Computed values

Task: estimate the PBEsol+DMFT result for ZrNbSb (I4/mmm, No. 139).
Answer: largest long-lived d-shell local moment in the paramagnetic state 0.091 μ_B, maximum short-time (τ = 0) d-shell moment 1.697 μ_B and quasi-particle mass in units of the bare band mass 1.053

Task: estimate the DFT-r2SCAN result for InGaSb2 (Pmm2).
Answer: cell volume per atom 25.7 A^3/atom

Q: What does optB86b-vdW give for Nb4CN3 (Fmm2, No. 42)?
A: The density of electronic states g(E) within roughly 0.4 eV on either side of the Fermi level is 0.378 states/eV per atom.

Task: estimate the DFT-HSE06 result for ZrAuCd4 (P6/mmm, No. 191).
Answer: theoretical Eg 0.00 eV

Task: estimate the DFT-PBEsol result for ScGaAl2N4 (Cmmm, No. 65) (biaxially strained by +2% in the (100) plane).
Answer: softest optical mode frequency at q = 0 (negative if unstable) 170.4 cm-1

Q: What does v2-sregTM give for CdSn3O4 (Amm2, No. 38) (biaxially strained by +2% in the (001) plane)?
A: The density of electronic states g(E) within roughly 0.2 eV on either side of the Fermi level is 0.040 states/eV per atom.

Task: estimate the DFT-PBEsol result for NbCoSi (F-43m, No. 216).
Answer: cell volume per atom 14.4 A^3/atom

Task: estimate the DFT-PBEsol result for Au3In4 (Cmmm) (remark: without LO-TO splitting).
Answer: highest Γ-point phonon frequency 156 cm-1

Task: estimate the DFT-HSE06 result for La2PtAu (R-3m).
Answer: density of electronic states g(E) within roughly 0.2 eV on either side of the Fermi level 0.495 states/eV per atom, mean Fermi velocity ⟨vF⟩ 5.257 10⁵ m/s, shear modulus (VRH average) 21.38 GPa, Young's modulus (Voigt–Reuss–Hill average) 57.65 GPa, C11 92.12 GPa and C12 43.41 GPa

Q: What does DFT-PBEsol give for CsKNa2Te2 (P4mm, No. 99)?
A: The Debye temperature from elastic wave velocities is 149.2 K.

Q: What does BEEF-vdW give for SrPbHf2O6 (Imm2) (on the lattice of BaPbHf2O6)?
A: The theoretical Eg is 3.57 eV.

Q: What does DFT (LDA) give for Cu2ZnSiSe2Te2 (Fmm2, No. 42)?
A: The Debye temperature from elastic wave velocities is 266.6 K.

Q: What does DFT-r2SCAN give for Y4N2Br5Cl (Cm, No. 8)?
A: The electron band mass is 1.24 m_e.

Task: estimate the DFT-PBEsol result for RbScTe2 (P6_3/mmc, No. 194) ((0001) plane strained biaxially by +1.6%, remaining dimensions unchanged).
Answer: theoretical Eg 0.86 eV

Q: What does DFT-r2SCAN give for Ti5Ru (Cmmm, No. 65)?
A: The d_max from Ru to its first coordination shell is 2.740 Å.

Task: estimate the DFT-r2SCAN result for NbCoMo4 (Cmmm).
Answer: total magnetic moment per atom 0.39 Bohr magnetons per atom

In the lab, MgMoO4 (C2/m) shows an optical gap of 4.97 eV (the energy at which the edge's Urbach tails converge, from 100 to 500 K, by optical absorption, on a single crystal).
Task: estimate the SCAN+rVV10 result for wolframite-type MgMoO4 (P2/c, No. 13).
Answer: theoretical Eg 2.87 eV

Task: estimate the DFT (LDA) result for HfPbSe3Te (P3m1).
Answer: density of electronic states g(E) within roughly 0.2 eV on either side of the Fermi level 0.229 states/eV per atom

Experimentally, ZnO (P63mc) has a formation enthalpy of -348.28 kJ/mol (298.15 K).
Task: estimate the GAM result for ZnO (P6_3/m, No. 176).
Answer: formation energy per atom -1.25 eV atom⁻¹

Q: What does DFT (LDA) give for Zr3InB4 (Pmmm)?
A: The formation energy per atom is -0.83 eV atom⁻¹.

Q: What does optB88-vdW give for chalcopyrite AgGaTe2 (uniaxial strain ∥ [110]: -2.25%)?
A: The strain energy is 2.617 meV per atom and the σ_uniaxial (tensile > 0) is -0.940 GPa.

Task: estimate the DFT-r2SCAN result for ZrTi4VN6 (P3m1).
Answer: density ρ 5.928 g cm⁻³, nearest-neighbor distance averaged over all atoms 2.121 Å, unit-cell edge length a 3.021 Å, c-axis lattice parameter 14.81 Å and average distance from the V site to its 6 nearest neighbors 2.096 Å

Q: What does SOGGA give for CaZrHf2O7 (C2, No. 5) (remark: doubtful)?
A: The directionally averaged hole effective mass (harmonic mean) is 2.390 m_e.

Task: estimate the DFT-PBEsol result for CsK2I3 (P-3m1, No. 164).
Answer: low-frequency dielectric constant 5.6

Q: What does AM05 give for FeS (P6_3/mmc, No. 194)?
A: The density of electronic states g(E) within roughly 0.4 eV on either side of the Fermi level is 1.167 states/eV per atom.

Task: estimate the DFT (LDA) result for Ti2Si2O7 (C2/m).
Answer: density of electronic states g(E) within roughly 0.4 eV on either side of the Fermi level 0.524 states/eV per atom, spin polarisation of the electronic states near the Fermi level 32.96 % and largest local magnetic moment (spin contribution) 0.481 μ_B

Q: What does HISS give for CaAg2La (Immm, No. 71)?
A: The theoretical Eg is 0.00 eV.

Task: estimate the SevenNet-l3i5 (machine-learned potential) result for Ti4W (I4/m, No. 87).
Answer: shear modulus (VRH average) 23.62 GPa, Young's modulus (Voigt–Reuss–Hill average) 67.17 GPa, C11 168.3 GPa, C12 128.1 GPa, C13 128.1 GPa and C33 185.9 GPa

Q: What does optB88-vdW give for HfNi6Sb (P4/mmm)?
A: The formation energy per atom is -0.27 eV atom⁻¹.

Task: estimate the DFT-PBEsol result for W2Co3Al (Cmmm, No. 65) (biaxially strained by -1.2% in the (001) plane).
Answer: cell volume per atom 12.1 A^3/atom

Q: What does DFT-HSE06 give for ZrTi2W (P4/mmm) (remark: doubtful: it includes the strain energy of another functional's geometry)?
A: The formation energy per atom is 0.13 eV atom⁻¹.

Q: What does DFT-HSE06 give for Rb2KTeF (P4/mmm)?
A: The theoretical Eg is 2.98 eV.